Computed values

## Bi2GeTe4 (space group R-3m, #166)
r²SCAN's bands fitted to HSE06's (with spin-orbit coupling) results
band gap used in the calculation (HSE06 with spin-orbit coupling): 0.06 eV

## Ca6InO8 (space group Fm-3m, #225)
r²SCAN+rVV10 results
mean atomic volume: 14 Å^3/atom

## Al3Se2S2 (space group C2/m, #12)
linear response in r²SCAN results
electron-phonon coupling constant: 0.44

## Zr5Sb3S (space group P6_3/mcm, #193)
DFT (r2SCAN) results
rigidity modulus: 58 GPa
Young's modulus E: 150 GPa

## TiNb3O6 (space group R-3, #148)
hybrid DFT (HSE06) results
calculated E_g: 1.4 eV

## Sr3As4 (space group Fdd2, #43)
Meep, on r²SCAN+rVV10 with the gap of HSE06 results
wire-grid polarizer extinction ratio at 365 nm: 20.1 dB
wire-grid transmission for the passed polarisation at 365 nm: 69 %

## TaCoB2 (space group Pnma, #62)
r²SCAN, from the optical spectrum results
Drude plasma frequency: 2.07 eV

## ordered BaHf0.5Ti0.5O3 (space group Fm-3m, #225)
hybrid DFT (HSE06) results
net magnetization: 0.0 μB/atom

## GaC3NH12 (space group R3m), (10-11) surface
r²SCAN+rVV10 results
specific surface energy: 0.2 J/m2

## NiCu7 (space group Fm-3m, #225)
DFT (r2SCAN) results
E_form: 0.0 eV per atom

## BiZn2VO6 (space group P-1, #2)
r²SCANh results
calculated min. direct gap: 3.92 eV
volumetric mass density: 6.24 g/cm3
energy relative to competing phases: 0 meV/atom
lab value: band gap = 2.4 eV (powder, diffuse reflectance)

## (010)-oriented AuSbTe surface (space group C2/c, #15)
r²SCAN+rVV10 results
specific surface energy: 0.4 J/m2

## TiO2 (titanium dioxide) (space group P-3m1, #164)
DFT (r2SCAN) results
mean atomic volume: 12 Å^3/atom
lab value: TiO2 (P42/mnm): volume = 10.41 Å³/atom (diffraction)

## (10-14)-oriented Ca2ZnGe3 surface (space group P6_3/mmc, #194)
DFT (r2SCAN) results
specific surface energy: 0.8 J/m2

## ordered Sr0.25Ca0.75SnO3 (space group Pm, #6)
r²SCAN with the gap of HSE06, with independent particles results
max. principal optical refractive index extrapolated to zero photon energy: 1.92
effective single-oscillator energy: 9.7 eV

## Y2TiN3 (space group P-3m1, #164)
DFT (r2SCAN) results
K_0: 201 GPa